Computed values

When Sc3BSn (Pm-3m, cubic) is calculated with optB88-vdW, the calculated bandgap is 0.0 eV.
When zircon-type LuVO4 (I41/amd, tetragonal) (under an applied pressure of 6 GPa) is calculated with HSE06, the calculated bandgap is 4.5 eV. As measured, LuVO4 (I41/amd) at ambient pressure has a band gap of 3.79 eV (normal-incidence reflectance maximum).